PBE gives the Co1 Mn1(10-10) surface in No. 166 (4.2 Å thick layer) (remark: doubtful) a computed energy gap of 0.00 eV.
PBE+D3(BJ) gives In4GaP4As in Cm a computed energy gap of 0.63 eV.
HSE06 predicts that a nanosheet of platinum disulfide (PtS2) in No. 164 (1L) has a computed energy gap of 2.75 eV. Experiment gives PtS2 (1T layered, P-3m1) a band gap of 1.03 eV (few layers, film, 3.8 nm, 77 K, STS).
HSE06 gives La2 O6 Sc1 Y1 in No. 8 a computed energy gap of 5.07 eV.
HSE06@PBE predicts that the As1 Cd2 Mg1 P1(11-20) surface in No. 156 (8.4 Å thick layer) has a computed energy gap of 0.64 eV.
HSE06 predicts that Ge1 S2 Se2 Sn1 in No. 6 has a computed energy gap of 0.97 eV.
SCAN gives a (001)-cut slab of titanium disilicide (TiSi2) (thickness ≈ 11 Å, Hf substituted for the outermost Ti) a computed energy gap of 0.00 eV.
r2SCAN+rVV10 predicts that a nanosheet of Bi2 Sb2 Se3 Te3 in No. 8 (1L) has a computed energy gap of 1.03 eV.
HSE06 predicts that the Cl2 I1 Li3(100) surface in No. 139 (7.8 Å thick layer) has a computed energy gap of 4.21 eV.
rev-vdW-DF2 gives O4 Si1 W1 in No. 115 a computed energy gap of 0.00 eV.
PBE gives perovskite barium stannate a computed energy gap of 0.44 eV. Experiment gives it a band gap of 2.95 eV (cubic perovskite, single crystal, optical transmission).
PBE0@PBE gives a sheet of Sn2SSe in Pmc21 (1 layer) a computed energy gap of 2.26 eV.